LaNiPO (P4/nmm): theory against experiment

Volume
- calculated, r²SCAN+rVV10: 16.36 Å³/atom
- calculated, r²SCAN: 16.57 Å³/atom
- lab: 16.58 Å³/atom (296 K, diffraction)

Debye temperature
- calculated, r²SCAN: 371 K
- lab: 300 K (polycrystal, calorimetric, T^3 term of heat capacity below 10 K)

Band gap
- calculated, r²SCAN+rVV10: 0.00 eV
- calculated, HSE06: 0.00 eV
- calculated, r²SCAN: 0.00 eV
- lab: 0 eV (ZrCuSiAs type, a metal, no gap)